DFT results

1. Tl$_4$Mg$_4$Pr$_3$ (Immm, no. 71): r²SCAN (remark: 4f moments left out) total magnetic moment per atom 0.0 μ_B/atom
2. InZn$_2$LiTe$_4$ (I$\bar{4}$2m, no. 121): r2SCAN+rVV10 bulk elastic modulus 39 GPa
3. Ta$_4$BS$_5$ (C2/m, no. 12): r²SCAN density 8.46 g cm⁻³, decomposition energy ΔE$_d$ (compound minus competing phases) 18 meV per atom, cohesive energy 6.43 eV/atom, density of states at the Fermi energy 0.20 per eV per atom
4. BaY2O4 (Pnma): HSE06 with independent particles, at long wavelengths long-wavelength birefringence in the independent-particle approximation with HSE06 bands 0.020, independent-particle refractive index n(λ → ∞) from the HSE06 band structure 1.91
5. MgGeP$_2$ (I$\bar{4}$2d, no. 122): HSE06, on the structure from r2SCAN+rVV10 high-frequency dielectric constant (HSE06) 7.96
6. ZnO, gap: G0W0, wavelength: 589, thickness: 500: r²SCAN computed Kane energy at the minimum direct band gap 3.21 eV
7. La$_2$Ca$_3$SrAs$_2$O$_{12}$ (P1, no. 1): r2SCANh mean atomic volume 13 Å^3/atom
8. defect chalcopyrite Ga$_2$MnSe$_4$: derived from Berry phases under strain for piezoelectricity (r2SCAN+rVV10, with HSE06's ε∞) piezoelectric sensing figure of merit of a clamped film 1.5 GV/m
9. GeIBr (R$\bar{3}$m, no. 166): a calculation of effective masses (r2SCAN on HSE06+D3's structure, without spin-orbit coupling) direction-averaged hole mass 1.83 mₑ, hole effective mass in the lightest direction 1.20 mₑ, hole effective mass in the heaviest direction 2.48 mₑ, hole DOS mass 4.06 mₑ, vertical energy spacing from the valence band edge to the next band below 0.66 eV, minimum energy spacing between the highest and second-highest valence bands near the band edge 0.07 eV
10. Zr$_3$ON (R$\bar{3}$, no. 148): r²SCAN shear modulus of elasticity 112 GPa, E 283 GPa
11. NiNb$_3$ (Pm$\bar{3}$n, no. 223): r²SCAN shear modulus of elasticity 85 GPa, E 221 GPa
12. Ga$_2$Fe$_6$B (Fm$\bar{3}$m, no. 225), double counting: fixed, bands: r2scan, kelvin: 600, wavelength: 5000: r2SCAN+DMFT at 600 K with a fixed double counting PM-phase bandgap E$_g$ in the DMFT calculation of optical spectra 0.0 eV, DMFT reflectance at 5000 nm 85 %, DMFT absorption coefficient at 5000 nm 30.0 per μm, DMFT optical spectral weight below 0.5 eV relative to band theory 79 %, DMFT solar absorptance of a flat surface 42.3 %, visible light transmittance of a 10 nm metal film (DMFT) 25 %
13. TiMgHo$_2$O$_6$ (P2$_1$/c, no. 14): HSE (remark: 4f levels left out) computed energy gap 5.0 eV
14. Sc$_2$Te$_3$ (R$\bar{3}$c, no. 167): r²SCAN mean atomic volume 31 Å^3/atom; vs experiment: Sc2Te3 (Fddd): volume = 29.41 Å³/atom (298 K, diffraction)
15. Y$_2$O$_4$ (C2/m, no. 12), (001)-oriented surface: r2SCAN+rVV10 surface energy σ 1.2 J/m2
16. Nb$_6$KSe$_8$ (P$\bar{6}$, no. 174): r²SCAN density 6.52 g cm⁻³, decomposition energy ΔE$_d$ (compound minus competing phases) -3 meV per atom, cohesive energy 5.06 eV/atom, density of states at the Fermi energy 0.15 per eV per atom
17. ZnCdMg$_2$S$_4$ (Pmn2$_1$, no. 31): HSE computed energy gap 3.5 eV
18. MnMoV$_6$ (R$\bar{3}$m, no. 166): r²SCAN formation energy from the elements -0.1 eV/atom
19. Nb2PtTe6 (C2/m): r2SCAN+D4 density 7.86 g cm⁻³, decomposition energy ΔE$_d$ (compound minus competing phases) 27 meV per atom, density of states at the Fermi energy 0.45 per eV per atom
20. ZrSi2-type HfGe$_2$: r2SCAN, for the best-conducting or the mean polarisation (remark: above a zero of ε1 at 0.89 eV that is too damped to count) energy of the lowest-lying plasmon mode for the most conducting or the mean polarization 18.52 eV
21. Sr3CaO4 (Pm-3m): HSE computed energy gap 4.9 eV
22. ZnRu$_3$Nb$_2$ (Cmmm, no. 65): r²SCAN transport spin polarisation P$_t$ (negative for minority spin) 0.00 %, minimum plasma frequency over all directions 2.64 eV, max. eigenvalue of the ω$_p$ tensor 3.72 eV, ρλ product 25.6 10⁻¹⁶ Ω m², resistivity × electron MFP, best axis 18.6 10⁻¹⁶ Ω m², product of bulk resistivity and mean free path along the least favourable axis 39.5 10⁻¹⁶ Ω m²
23. rhombohedral Ca2AsBr (R-3m, rhombohedral): phonons at Γ and the response to a field (r2SCAN+rVV10) static relative permittivity supplied to AMSET 11.9, effective polar phonon energy 25 meV
24. BiCa$_3$I$_3$ (Pm$\bar{3}$m, no. 221): G0W0@r2SCAN, with spin-orbit coupling where it matters, averaged at 300 K, over all directions G₀W₀ mean hole effective mass m$_h$* 0.404 mₑ